Computed values

Within DFT (PBEsol), trirutile-type magnesium ditantalate (+3% equibiaxial strain in (001), other strain components zero) is found to have a calculated minimum direct band gap of 2.756 eV. In the lab, unstrained MgTa2O6 (P42/mnm) shows a band gap of 4.28 eV (absorption edge in optical transmission). KIrS₂ [R3m] (-1.5% axial strain in the [0001] direction) was studied in GW (G0W0 from HSE06), where its calculated minimum direct band gap equals 2.619 eV.